magnesium zinc telluride MgZn2Te3 in Cm, No. 8 by PBEsol0 => calculated band gap 2.72 eV
TiVCN in P4/mmm, No. 123 by WC => density of states within about 0.2 eV of the Fermi level 0.525 states/eV per atom, mean Fermi velocity 4.774 10⁵ m/s
TiGe in F-43m by PBEsol => volume 23.9 Å³/atom
InGaSb2 in P3m1, -1% biaxial strain in the (0001) plane by rSCAN => energy relative to the unstrained cell 2.063 meV/atom, mean in-plane stress, positive in tension -1.051 GPa
CuGaSi2O6 in C2/c, No. 15 by MACE-MPA-0 (machine-learned potential) => shear modulus (Hill average) 24.80 GPa, Young's modulus (Hill average) 64.63 GPa
lithium bismuth hafnium oxide LiBiHf2O6 in I-42m, No. 121, at 4 gigapascals by PBE => mean electron effective mass 0.44 m_e
intermetallic CoAg2Cu in R3m, No. 160, uniaxial strain ∥ [0001]: -2% by LDA => net magnetic moment 0.38 μB/atom
La2YTaO7 in Cmmm by PBE (remark: doubtful) => mean electron effective mass 0.95 m_e
anatase titania in I41/amd, No. 141, under biaxial strain of -1% in the (110) plane by RPBE => volume 11.8 Å³/atom; vs measured: unstrained TiO2 (I41/amd): volume = 11.35 Å³/atom (298 K, diffraction)
AsNbO4 in Pnna, No. 52 by PBE => density 4.604 g/cm³, mean distance to the nearest neighbour 1.840 Å, lattice constant a 5.533 Å, lattice constant b 11.87 Å, lattice constant c 5.094 Å, mean distance from the As site to its 4 nearest neighbours 1.998 Å
alpha-PbO in P4/nmm by rVV10 (remark: doubtful) => hole mass (harmonic mean over directions) 0.430 m_e
hafnium platinum selenide HfPtSe4 in C2/m, No. 12, under biaxial strain of -0.5% in the (100) plane by r²SCAN+D3(BJ) => longest distance from Se to its first shell of neighbours 2.661 Å, strain normal to the (100) plane 0.400 %
zirconium titanium oxide Zr2TiO6 in P-3m1, No. 164, at 3 gigapascals by PBE => change in volume -1.238 %
titanium niobium vanadium nitride TiNbVN3 in Imm2, No. 44 by PBE => volume 9.8 Å³/atom
palladium platinum germanide PdPt5Ge3 in Amm2, No. 38, +5.4% [100]/[001] shear strain by rVV10 => density of states within about 0.2 eV of the Fermi level 0.217 states/eV per atom
Mg3SSeTe in Imm2 by PET-OMat-S (machine-learned potential) (remark: without LO-TO splitting) => highest zone-center phonon frequency 322 cm-1